compound  symmetry  case  functional  remark  result  measured
ordered W0.5Mo0.5N  R3, no. 146  -  MACE-MPA-0 (machine-learned potential)  -  average volume per atom 9.9 Å³ per atom  -
RbCaBr2I  Pmma  on the lattice of CsCaBr2I  PBE  -  frequency of the lowest Γ-point optical mode (negative values denote imaginary frequencies) -28.73 cm⁻¹  -
β-MoSi2  -  -  PET-OMat-S+D3(BJ) (machine-learned potential)  without LO-TO splitting  top zone-centre optical mode 433 cm⁻¹  MoSi2 (I4/mmm): highest zone-centre phonon = 440 cm⁻¹ (Raman scattering)
ordered Sn0.375Ge0.375Si0.25  P3m1, no. 156  at 1.5 GPa  PET-OMat-S (machine-learned potential)  -  average volume per atom 26.5 Å³ per atom  -